Calculated properties

At the DFT-r2SCAN level, α-zirconium monosilicide shows a mean atomic volume of 18 A^3/atom. When it is measured, the volume is 17.41 Å³/atom (diffraction).
According to DFT-r2SCAN, YScTa2O8 (C2) has a harmonic mean of the directional hole effective masses of 2.069 m_e.
At the DFT-PBE level, dicalcium nitride (R-3m) shows a N(E) within ~0.2 eV of EF of 0.295 states/eV per atom and a ⟨vF⟩ of 4.679 10⁵ m/s.
At the DFT-PBEsol level, ordered Cd0.875Hg0.125S (Cm) shows a mean atomic volume of 25 A^3/atom.
According to DFT-PBEsol, wurtzite aluminum nitride (+2% [0001] uniaxial strain, lateral dimensions fixed) has a conduction-band effective mass of 0.29 m_e.
At the DFT-PBEsol level, cobalt (Fmmm) (remark: not the ground state) shows a net magnetization of 0.0 μB/atom. As measured, Co (P63/mmc) has a saturation moment per atom of 1.72 μB (from saturation magnetisation).
At the WC level, MgCd2Zn2S5 (R3m) (pressurized to 2 GPa) shows a conduction-band effective mass of 0.17 m_e.
At the DFT (LDA) level, tetragonal ZrOS (P4/nmm) (-3% uniaxial strain along [110]) shows an E_strain of 11.50 meV atom⁻¹ and a uniaxial stress (+ tensile, − compressive) of -9.550 GPa.